Calculated properties

With B3LYP, we obtain for cubic CaZrO3 [Pm-3m] an E_f of -3.44 eV per atom. Experiment gives CaZrO3 (Pnma) a formation enthalpy of -1776 kJ/mol (powder, 298.15 K, hydrofluoric acid solution calorimetry).

With PBE0, we obtain for La2O2(SO4) [C2/c] an E_f of -2.86 eV per atom.

Calculations on orthorhombic Fe7C3 [Pnma] with GGA-PBE yield an E_f of 0.06 eV per atom.

With PBE+D3, we obtain for karrooite (MgTi2O5) [Cmcm] an E_f of -3.02 eV per atom. Experiment gives it a formation enthalpy of -2508.1 kJ/mol (298 K).

Calculations on PtSe2 [P-3m1] with rVV10 yield an E_f of -0.35 eV per atom.

With vdW-DF3-opt2, we obtain for YAB (YAl3(BO3)4) an E_f of -3.04 eV per atom.

With BEEF-vdW, we obtain for ZB InP an E_f of -0.23 eV per atom. Experiment gives it a formation enthalpy of -22 kcal/mol, or -0.477 eV/atom (sphalerite, 298 K).

With rVV10, we obtain for Ba2CuTeO6 [C2/m] an E_f of -1.95 eV per atom.

Calculations on monoclinic TaNi3 with r2SCAN meta-GGA yield an E_f of -0.34 eV per atom.

With r²SCAN+D4, we obtain for orthoferrite TmFeO3 an E_f of -2.91 eV per atom.

Calculations on demicheleite-(I) (BiSI) [Pnma] with vdW-DF2 yield an E_f of -0.44 eV per atom. As measured, it has a formation enthalpy of -121.2 kJ/mol (powder, 298 K, EMF with an ionic-liquid electrolyte).

With revTPSS, we obtain for orthorhombic CaH2 an E_f of -0.68 eV per atom. When it is measured, the formation enthalpy is -186.2 kJ/mol (298 K).

Calculations on K6Yb3P5S20 [C2/c] with GGA-PBE yield an E_f of -0.98 eV per atom.

Calculations on scheelite-type PbWO4 [I4_1/a] with r2SCAN meta-GGA yield an E_f of -2.07 eV per atom. When it is measured, the formation enthalpy is -1122 kJ/mol, or -1.938 eV/atom (298 K).

Calculations on EuIrGe3 [I4mm] with RPBE yield an E_f of -0.57 eV per atom.

With PBE0, we obtain for TlInP2Se6 [P-1] (remark: it relaxed far from the starting structure) an E_f of -0.37 eV per atom.

With OFR2, we obtain for pyrite-type OsTe2 an E_f of -0.13 eV per atom.

Calculations on chalcopyrite CdSnP2 [I-42d] with revPBE yield an E_f of -0.12 eV per atom. When CdSnP2 (I-42d) is measured, the formation enthalpy is -89.8 kJ/mol, or -0.233 eV/atom.

With GGA-PBE, we obtain for α-Bi2O2(SeO3) [Aem2] an E_f of -1.12 eV per atom. When it is measured, the formation enthalpy is -884.5 kJ/mol, or -1.146 eV/atom (298.15 K, determinations scatter widely, none recommended, decomposition vapour pressure).

Calculations on Ag3PO4 [P-43n] with HSE06 hybrid DFT yield an E_f of -1.16 eV per atom. Measurements on Ag3PO4 (P-43n) find a formation enthalpy of -990 kJ/mol, or -1.28 eV/atom (cubic, 298 K).

With BLYP, we obtain for Na2Be4(B2O5)(BO3)2 [P1] an E_f of -2.68 eV per atom.

Calculations on tremolite Ca2Mg5Si8O22(OH)2 with r²SCAN+D4 yield an E_f of -3.03 eV per atom. Experiment gives it a formation enthalpy of -12320 kJ/mol (tremolite, 298.15 K).

Calculations on CuP2 [P2_1/c] with optB86b-vdW yield an E_f of -0.13 eV per atom. When it is measured, the formation enthalpy is -121 kJ/mol, or -0.418 eV/atom (298.15 K).

With BEEF-vdW, with its ensemble's spread, we obtain for BaH2 [Pnma] an E_f of -0.55 eV per atom. In experiments on BaH2 (Pnma), the formation enthalpy is -171.1 kJ/mol (298 K).